First-principles data

## LiYB4H16 (P-42m), neutral H interstitial, 44-atom cell
HSE06+D3(BJ) results
calculated largest energy gap near the Fermi level: 3.654 eV
calculated energy of the lowest unoccupied state relative to the highest occupied state: 3.654 eV
total magnetization of the cell: 1 μB
largest local magnetic moment (spin contribution): 0.354 μB

## kusachiite (Bi2CuO4), Zn-for-Bi substitution, 1 in 8
HISS results
remark: not the ground state; doubtful
calculated largest energy gap near the Fermi level: 2.097 eV
observed: undoped Bi2CuO4 (JCPDS 84-1969 phase, P4/ncc): band gap = 1.72 eV (powder, UV-vis diffuse reflectance)

## KHO (P21/c, monoclinic)
DSH results
calculated largest energy gap near the Fermi level: 8.351 eV
calculated energy of the lowest unoccupied state relative to the highest occupied state: 8.351 eV

## In5GaP4As2 (P3m1), neutral As-on-P antisite (site 2 of 4), 36-atom cell
r2SCAN0 results
calculated largest energy gap near the Fermi level: 1.873 eV
calculated energy of the lowest unoccupied state relative to the highest occupied state: 1.873 eV

## InGaZnO4 (R3m, rhombohedral), neutral native Zn interstitial, 28-atom cell
HSEsol results
calculated largest energy gap near the Fermi level: 2.093 eV
calculated energy of the lowest unoccupied state relative to the highest occupied state: 0.198 eV
observed: undoped InGaZnO4 (R-3m): band gap = 3.5 eV (single crystal)

## ordered In0.25Ga0.75P (P-4m2, tetragonal)
PBE0+SOC results
calculated largest energy gap near the Fermi level: 2.795 eV
calculated energy of the lowest unoccupied state relative to the highest occupied state: 2.795 eV

## BeLa3CrS7 (P63, hexagonal)
DD-r2SCANH results
remark: not the ground state
calculated largest energy gap near the Fermi level: 2.096 eV
calculated energy of the lowest unoccupied state relative to the highest occupied state: 2.096 eV
largest local magnetic moment (spin contribution): 3.055 μB

## MgZnSiO4 (Pmc21, orthorhombic), Ag-for-Mg substitution, 1 in 4
DD-r2SCANH results
remark: doubtful
calculated largest energy gap near the Fermi level: 3.197 eV

## ordered Ga0.4Al0.6P (I-4m2, tetragonal), Ge-for-P substitution (site 1 of 3), 1 in 25
GGA-PBEsol results
calculated largest energy gap near the Fermi level: 1.251 eV
calculated energy of the lowest unoccupied state relative to the highest occupied state: 0.000 eV

## Cd3HgTe4 (Pmm2)
MN12-SX results
calculated largest energy gap near the Fermi level: 1.042 eV
calculated energy of the lowest unoccupied state relative to the highest occupied state: 1.042 eV
observed: Cd0.75Hg0.25Te (alloy, F-43m): optical gap = 1.15 eV (film, electrodeposited as x = 0.72, annealed at 300 C with Hg loss, optical absorption)

## Th3As4 (I-43d, cubic), Bi-for-As substitution, 6.25% Bi
HSE06 results
calculated largest energy gap near the Fermi level: 0.371 eV
calculated energy of the lowest unoccupied state relative to the highest occupied state: 0.371 eV
observed: undoped Th3As4 (I-43d): band gap = 0.43 eV (experimental value quoted from the Gmelin handbook)

## InGa3Se3S, Fe substituting for Ga (next to 1 In, 1 S and 2 Se) in a sheet, 1 in 12
HISS results
remark: doubtful
calculated largest energy gap near the Fermi level: 1.626 eV

## ordered CaSn0.75Ge0.25N2 (R-3m, rhombohedral)
TPSS results
calculated largest energy gap near the Fermi level: 1.450 eV
calculated energy of the lowest unoccupied state relative to the highest occupied state: 1.450 eV

## KLaTi2O6 (P4/mmm), N substituting for O (site 2 of 3), 16.7% N
HSE06 results
calculated largest energy gap near the Fermi level: 1.087 eV
calculated energy of the lowest unoccupied state relative to the highest occupied state: 0.000 eV
total magnetization of the cell: 1 μB
largest local magnetic moment (spin contribution): 0.685 μB

## InGaAl2P4 (Pmm2), neutral In-on-Ga antisite, 64-atom cell
HSE06 results
calculated largest energy gap near the Fermi level: 2.204 eV
calculated energy of the lowest unoccupied state relative to the highest occupied state: 2.204 eV

## ordered In0.75Ga0.25As (P3m1, trigonal), neutral Ga-on-In antisite defect (site 2 of 3), 32-atom cell
HSE06 results
calculated largest energy gap near the Fermi level: 0.314 eV
calculated energy of the lowest unoccupied state relative to the highest occupied state: 0.314 eV
observed: undoped In0.75Ga0.25As (alloy, F-43m): band gap = 0.57 eV (12 K, band-to-band photoluminescence peak)